At the B3LYP+SOC level, BeGaAlSe4 (I-4) (+1.6% (001) biaxial strain, out-of-plane dimension fixed) shows a softest optical mode frequency at q = 0 (negative if unstable) of 97.51 1/cm.
According to HSE06 hybrid DFT, MgPb3SnS5 (R3m) has a formation energy from the elements of -0.69 eV per atom.
At the HSE06 hybrid DFT level, AgLaCu (P4/nmm) (fixed MgLaCu cell) shows a mean density of states in a window of roughly ±0.2 eV centred on EF of 0.695 states/eV per atom.
At the rVV10 level, VTe2 (P-3m1) shows a formation energy from the elements of -0.24 eV per atom.
According to rVV10, alpha-GeSe (Pnma) (uniaxial [010] strain of -1%) (remark: without LO-TO splitting) has a top zone-centre optical mode of 211 1/cm. In the lab, unstrained GeSe (gamma, hexagonal layered, P63mc) shows a highest zone-centre phonon of 269 cm⁻¹ (Raman spectroscopy).
At the r2SCAN meta-GGA level, CsKRb2Mg4P4 (I4mm) (-1% biaxial strain in the (100) plane) shows a static dielectric constant of 10.2.
According to r2SCAN meta-GGA, PbCd3S4 (Cm) (+3% equibiaxial strain in (100)) has a V/N of 27.0 Å^3/atom.
At the r2SCAN meta-GGA level, In4AlSb3P2 (Cm) (-0.5% equibiaxial strain in (001)) shows a V/N of 29.7 Å^3/atom.
According to r2SCAN meta-GGA, NaBeP (P63/mmc) has a unit cell dimension a of 3.677 Å, a c lattice constant of 8.715 Å, a crystallographic density Dx of 2.050 g/cc and an average nearest-neighbor distance of 2.429 Å.
According to r2SCAN+D3(BJ)+SOC, Ba4BiAsO8 (Cmmm) (uniaxial [100] strain of -0.75%) has an elastic strain energy of 0.393 meV per atom and an applied uniaxial stress (σ > 0 for tension) of -1.020 GPa.
At the r2SCAN0 level, ZnGa2GeO6 (P-3m1) shows a calculated direct band gap of 2.352 eV.
At the HSEsol level, Ti3Os (Immm) shows a calculated VBM–CBM gap of 0.00 eV.
According to r2SCAN+SOC, GaSnSb (P-3m1) has a V/N of 31.3 Å^3/atom.
According to r2SCAN meta-GGA, Ni2CuSn (I4/mmm) (-2% equibiaxial strain in (001)) has a V/N of 12.8 Å^3/atom. In experiments on unstrained Ni2CuSn (Fm-3m), the volume is 13.05 Å³/atom (diffraction).
At the MS1 level, MnBeZn2O4 (I-42m) (-0.8% uniaxial strain along [110]) shows a magnetic moment of 0.62 μB per atom.
At the PBEsol+D3(BJ)-ATM level, NaAlAsH (P63mc) shows a static dielectric constant of 10.5.